DFT results

orthorhombic MnCoSi [Pnma] by r²SCAN → max. atomic moment 3.37 Bohr magnetons, μ_0M_s 1.28 T, magnitude of the spin polarization at the Fermi level 5 %, energy of the lowest non-ferromagnetic order relative to the ferromagnetic state 78 meV per magnetic atom [experiment: ordered moment = 2.6 μB (for Mn, 4.2 K, neutron diffraction)]
hexagonal MnPtGa [P63/mmc] by r²SCAN → max. atomic moment 4.04 Bohr magnetons, μ_0M_s 1.05 T, magnitude of the spin polarization at the Fermi level 2 %, energy of the lowest non-ferromagnetic order relative to the ferromagnetic state 8 meV per magnetic atom [experiment: saturation moment per atom = 1.1 μB (single crystal, 2 K, SQUID-VSM magnetometry)]
cubic lutetium zirconium oxide (Lu3ZrO) [Pm-3m] by r2SCAN+rVV10 → max. atomic moment 0.96 Bohr magnetons, μ_0M_s 0.00 T, magnitude of the spin polarization at the Fermi level 0.00 %, energy of the lowest non-ferromagnetic order relative to the ferromagnetic state -43 meV per magnetic atom
cubic magnesium nickel oxide (Mg3NiO4) [Pm-3m] by r²SCAN → max. atomic moment 1.55 Bohr magnetons, μ_0M_s 0.00 T, energy of the lowest non-ferromagnetic order relative to the ferromagnetic state -212 meV per magnetic atom